DFT results

Calculations on tetragonal LiInO2 (+3% (001) biaxial strain, out-of-plane dimension fixed) with r2SCAN+rVV10 (remark: doubtful) yield a hole mass (harmonic mean over directions) of 1.466 m_e.

Calculations on Ba2BiTaO6 (space group C2/m) with TPSS (remark: doubtful) yield a hole mass (harmonic mean over directions) of 0.420 m_e.

Calculations on RuAsP (space group Pmn21, #31) with r2SCAN yield a hole mass (harmonic mean over directions) of 0.320 m_e.

With PBE, we obtain for MgSnSi2O7 (space group C2, #5) (remark: doubtful) a hole mass (harmonic mean over directions) of 2.343 m_e.

Calculations on GaAl2N3 (space group Immm) with PBE yield a hole mass (harmonic mean over directions) of 0.724 m_e.

With GLLB-SC, we obtain for Sc2GaN3 (space group C2/m, #12) a hole mass (harmonic mean over directions) of 0.660 m_e.

Calculations on InAlN2 (space group P-6m2) with r2SCAN yield a hole mass (harmonic mean over directions) of 0.603 m_e.

Calculations on ordered Hf0.25Ti0.75O2 (space group P2, #3) (ε_biax = +2% in the (001) plane) with PBE yield a hole mass (harmonic mean over directions) of 1.865 m_e.

Calculations on ordered ZnS0.6Se0.4 (space group R3m, #160) (pressurized to 3 GPa) with PBE yield a hole mass (harmonic mean over directions) of 0.350 m_e.

Calculations on In5AlP6 (space group P-4m2) with SCAN yield a hole mass (harmonic mean over directions) of 0.209 m_e.

Calculations on ScTaO4 (space group Cmmm, #65) (in the AlTaO4 lattice) with PBEsol yield a hole mass (harmonic mean over directions) of 1.871 m_e.

With AM05, we obtain for wurtzite ZnS a hole mass (harmonic mean over directions) of 0.432 m_e. Measurements on it find a hole mass of 1.4 m_e (along c, top).

With PBE+D3(BJ), we obtain for K6MgTe4 (space group P63mc) a hole mass (harmonic mean over directions) of 0.837 m_e.

Calculations on Cs2Mg2SbBi (space group P4mm, #99) with PBE+D3(BJ) yield a hole mass (harmonic mean over directions) of 0.448 m_e.

With r2SCAN, we obtain for KYS2 (space group R-3m, #166) (under uniaxial strain of +1% in the [11-20] direction) a hole mass (harmonic mean over directions) of 0.604 m_e, an energy relative to the unstrained cell of 0.624 meV/atom and a uniaxial stress, positive in tension of 0.817 GPa.

Calculations on LiBiZr2Se6 (space group Pmm2) with PBEsol (remark: doubtful) yield a hole mass (harmonic mean over directions) of 0.632 m_e.

Calculations on SrAl2TiO6 (space group P4/mmm, #123) (in the SrAl2HfO6 lattice) with PBE yield a hole mass (harmonic mean over directions) of 0.633 m_e.

Calculations on ordered Ge0.25Si0.75 (space group Cm, #8) (under uniaxial strain of +0.75% in the [100] direction) with LDA yield a hole mass (harmonic mean over directions) of 0.173 m_e.

Calculations on GeSi2O6 (space group C222, #21) (pressurized to 9 GPa) with r2SCAN (remark: doubtful) yield a hole mass (harmonic mean over directions) of 2.381 m_e.

Calculations on CuBiS2 (space group Pnma) (+3% uniaxial strain along [100], other dimensions held) with PBE yield a hole mass (harmonic mean over directions) of 5.046 m_e, an energy relative to the unstrained cell of 4.478 meV/atom and a uniaxial stress, positive in tension of 2.248 GPa.

With r2SCAN, we obtain for ordered CaTi0.5Zr0.5O3 (space group P4/mmm, #123) (remark: doubtful) a hole mass (harmonic mean over directions) of 1.327 m_e.

With PBEsol, we obtain for BaSrZr2O6 (space group Imm2) (at 20 GPa) (remark: doubtful) a hole mass (harmonic mean over directions) of 0.803 m_e.

With PBE, we obtain for ScNbO4 (space group P-4m2, #115) a hole mass (harmonic mean over directions) of 1.429 m_e.

Calculations on Al3P2As (space group Imm2, #44) with r2SCAN+D3(BJ) yield a hole mass (harmonic mean over directions) of 0.368 m_e.